Computed values

cubic AlLaO3 [#221] (uniaxially strained by +0.8% along [111]) was studied in PET-OMat-S (machine-learned potential), where its mean atomic volume equals 11.1 Å³/atom. When unstrained AlLaO3 (Pm-3m) is measured, the volume is 11.11 Å³/atom (diffraction).

TaSiC2 [#186] (fixed TiSiC2 cell) was studied in DFT-PBEsol, where its ⟨d_NN⟩ equals 1.921 Å and its average nearest-neighbor distance at the 4-coordinate Ta site equals 2.034 Å.

FeRhPtAl [Pmmm] was studied in PET-OMat-S (machine-learned potential), where its bulk modulus K equals 183 GPa.

Within DFT-PBEsol, filled skutterudite Fe4LaSb12 (+1.5% equibiaxial strain in (111)) is found to have a mean atomic volume of 22.3 Å³/atom.

ordered In0.5Al0.5As0.5Sb0.5 [#160] (uniaxially strained by -1.5% along [0001]) was studied in PBE+D3(BJ) (remark: without LO-TO splitting), where its top zone-centre optical mode equals 357 cm-1.

HfSSe [#164] (ordered, space group P-3m1, 12% unlike pairs) was studied in r2SCAN+D3(BJ), where its formation enthalpy equals -1.72 eV per atom.

ordered In0.5Ga0.5S [#160] was studied in PBE+D3(BJ), where its bulk modulus K equals 32 GPa.

Within DFT-PBE, VInSe4 [#14] (alternating spin-up and spin-down (001) planes) is found to have a DOS near E_F (about ±0.4 eV) of 0.581 states/eV per atom and a maximum atom-resolved spin moment of 1.163 μ_B.

Within DFT-PBEsol, Pb2ZrTiO6 [P4mm] is found to have a formation enthalpy of -2.48 eV per atom.

Cu2Sc [#139] was studied in LAK (remark: doubtful: it includes the strain energy of another functional's geometry), where its formation enthalpy equals -0.19 eV per atom.

ordered Ge1.5Si1.5N4 [#44] (uniaxially strained by +1.5% along [100]) was studied in DFT-PBE, where its electron effective mass equals 0.38 m_0.

ordered W0.5Mo0.5N [#194] (+1.5% equibiaxial strain in (0001)) was studied in DFT (r2SCAN), where its perpendicular strain ε_⊥ along the (0001) normal equals -0.855 %.

Within PET-MAD-S 1.6 (machine-learned potential), Ga2AsCl [#31] is found to have a mean atomic volume of 26.7 Å³/atom.

Within DFT (r2SCAN), SnCdCu2Te2S2 [#42] is found to have a mean atomic volume of 25.5 Å³/atom.

ordered NiGe0.25Si0.75 [#6] (+1.6% equibiaxial strain in (001)) was studied in DFT-PBE, where its mean atomic volume equals 12.8 Å³/atom.

Within GW (G0W0@PBE), InAlN2 [P3m1] (at 10 GPa) is found to have a computed minimum vertical band gap of 2.135 eV. In experiments on Al0.5In0.5N (alloy, wurtzite, P63mc), the optical gap is 2.56 eV (film, sputtered on sapphire, degenerate n-type 10^20-10^21 cm-3, Burstein-Moss shifted).

Within DFT-PBEsol, InCl [#63] (uniaxially strained by +2.4% along [010]) is found to have a strain energy of 0.933 meV atom⁻¹ and a uniaxial normal stress (compression negative) of 0.477 GPa.

fluorite-type PtGa2 [Fm-3m] was studied in DFT-PBE, where its stiffness matrix element C44 equals 27.29 GPa.

CoRu6Mo3 [#156] (under biaxial strain of -2.25% in the (0001) plane, other dimensions fixed) was studied in DFT-PBEsol, where its magnetic moment per atom equals 0.12 μB/atom.

Within DFT-PBEsol, AlTlF4 [#123] (uniaxially strained by -1.5% along [001]) is found to have an average strain perpendicular to the loading direction of 0.245 %.

ordered Cd0.5Zn0.5S0.875Se0.125 [#156] was studied in PET-OMat-S (machine-learned potential), where its mean atomic volume equals 23.6 Å³/atom.

ordered Ge0.5Si0.5OS [#5] (+2.25% [010]/[100] shear strain) was studied in DFT-PBEsol (remark: doubtful), where its electron effective mass equals 0.72 m_0.

MoNbCN [#156] was studied in MACE-MPA-0 (machine-learned potential), where its bulk modulus K equals 330 GPa.

Within MACE-MPA-0 (machine-learned potential), a nanosheet of ordered GaTe0.5Se0.5 (under an in-plane biaxial strain of +1%) is found to have a lowest q = 0 optical phonon frequency ν_opt (minus sign if imaginary) of 47.33 cm-1.

A nanosheet of WTaSe4 was studied in MACE-MPA-0 (machine-learned potential), where its formation enthalpy equals -0.71 eV per atom.

m-HfO2 was studied in DFT-PBEsol (remark: doubtful: it includes the strain energy of another functional's geometry), where its formation enthalpy equals -3.70 eV per atom. When it is measured, the formation enthalpy is -1144.7 kJ/mol (monoclinic, 298 K).

Within MEAM (force field), Ni5CoFeMn [#25] (+3.6% equibiaxial strain in (001)) is found to have a mean atomic volume of 11.6 Å³/atom.

Within WC, cubic TiSrO3 [#221] is found to have a computed energy band gap of 1.80 eV. As measured, TiSrO3 (Pm-3m) has a band gap of 3.3 eV (cubic perovskite, indirect, approximate).

Within GFN1-xTB (tight binding), 4H-SiC (uniaxially strained by -0.5% along [0001]) is found to have a mean atomic volume of 11.3 Å³/atom. Measurements on unstrained SiC (R3m) find a volume of 10.33 Å³/atom (diffraction).

HgCaGeSe3 [#174] was studied in DFT (LDA) (remark: doubtful: it includes the strain energy of another functional's geometry), where its formation enthalpy equals -0.46 eV per atom.

ScMgS2I [#119] was studied in DFT (LDA), where its electron effective mass equals 0.89 m_0.

Within DFT-PBE, Ti2NiRu [#123] is found to have a DOS near E_F (about ±0.2 eV) of 1.043 states/eV per atom and an average Fermi velocity of 2.863 10⁵ m/s.